| Crystal | Space group | Method | Atomic volume [Å³ per atom] | experimental value |
|---|---|---|---|---|
| trigonal MnReBr6 | No. 162 | r2SCAN+U | 32.0 | - |
| triclinic ScTi5Cl12 | No. 1 | r2SCAN+U+rVV10 | 22.7 | - |
| tetragonal KPdF3 | No. 140 | HSE06 | 15.5 | - |
| orthorhombic Ba3SrB8O16 | No. 30 | r2SCAN+rVV10 | 13.4 | - |
| CrNbF6 | I4/mmm | PBE | 17.8 | volume 16.22 Å³/atom (293 K, diffraction) |
| orthorhombic KMnPdF5 | No. 38 | r2SCAN+U | 14.6 | - |
| orthorhombic LiCo(CN2)2 | No. 58 | r2SCAN | 9.3 | - |
| orthorhombic vanadium(III) oxychloride (VOCl) | No. 59 | r2SCAN | 17.0 | volume 16.44 Å³/atom (diffraction) |
| monoclinic Na3Mn2S4 | No. 5 | r2SCAN | 23.1 | - |
| SrCrU2N5 | Immm | r2SCAN | 13.4 | - |
| Y2Zr3Si4 | P21/c | r2SCAN | 20.2 | - |
| alpha-NaFeO2-type SrHfN2 | No. 166 | r2SCAN | 14.3 | - |
| hexagonal MnNiSi | No. 189 | r2SCAN | 12.1 | - |
| Ce2ReIr3 | P63/mmc | PBE | 18.6 | - |
| tetragonal sodium hydroxide (NaOH) | No. 139 | r2SCAN+rVV10 | 17.4 | NaOH (P21/m): volume 10.98 Å³/atom (diffraction) |
| orthorhombic Cs4CuNi3O8 | No. 38 | r2SCAN | 21.9 | - |
| orthorhombic TmNi2In3 | No. 44 | r2SCAN | 18.9 | - |
| tetragonal TiV2Sb | No. 131 | PBE | 15.9 | - |
| rhombohedral BaSrHg2O4 | No. 166 | r2SCAN | 22.0 | - |
| monoclinic RbLiPtTe2 | No. 11 | r2SCAN+rVV10 | 29.6 | - |
| orthorhombic ordered ThBr0.5Cl3.5 | No. 44 | r2SCAN+rVV10 | 35.8 | - |
| orthorhombic Li2CrH7 | No. 44 | r2SCAN | 6.8 | - |
| EuGa2 | Fd-3m | PBE | 21.5 | EuGa2 (Imma): volume 22.55 Å³/atom (293 K, diffraction) |
| cubic LaAuGe | No. 198 | r2SCAN | 25.2 | LaAuGe (P63mc): volume 23.45 Å³/atom (diffraction) |
| Ca5Au3 | I4/mcm | r2SCAN | 27.7 | volume 27.83 Å³/atom (diffraction) |
| triclinic LiMn2O2(PO4) | No. 2 | r2SCAN+U | 10.4 | - |
| rhombohedral K3LuBr6 | No. 146 | r2SCAN0 | 37.4 | - |
| orthorhombic PbPtO2 | No. 74 | HSE06 | 15.4 | - |
| hexagonal Zr2CuZn3 | No. 191 | r2SCAN | 16.7 | - |
| CaRhIn2 | Cmcm | r2SCAN | 22.2 | - |
| La2GaGe2 | Immm | r2SCAN | 24.8 | - |
| LaCoSi | P4/nmm | r2SCAN | 20.2 | - |